orthorhombic TaZrHf₂Si₂ (space group #42), niobium substitutional on hafnium, 1 in 12 by PET-MAD-S 1.6 (machine-learned potential) => energy of substitution 0.2 eV
Zr2PdAl3 (space group P63/mmc), (10-10) surface, 13.9 Å film by r2SCAN => work function 3.7 eV
β1-AlCu₃ (space group #225), bismuth substitutional on aluminum, 1 in 8 by r2SCAN (remark: doubtful) => energy of substitution 2.6 eV
hexagonal InPt₂Ca(101̄0) surface (space group #194), 3.9 Å film by r2SCAN+SOC (remark: doubtful) => electronic density of states near the Fermi level (within about 0.2 eV) 0.645 states/eV per atom
monoclinic ZrScLa₂As₄ (space group #10) by BEEF-vdW => electronic density of states near the Fermi level (within about 0.4 eV) 0.316 states/eV per atom
Ta5Mo4Ni (space group P4/mmm) by BEEF-vdW => electronic density of states near the Fermi level (within about 0.2 eV) 0.803 states/eV per atom
trigonal Al₃BN₂P₂(112̄0) surface (space group #156), 4.9 Å film by HSE06 (remark: doubtful: it includes the strain energy of another functional's geometry) => surface energy σ 0.9 J m-2
monoclinic Ru₂Ag₃LiO₆(0 1 0) surface (space group #12), 4.4 Å film by PBEsol+SOC => calculated bandgap 0.0 eV [experimental value: bulk Ru2Ag3LiO6 (C2/m): band gap 0.1 eV (powder, optical conductivity)]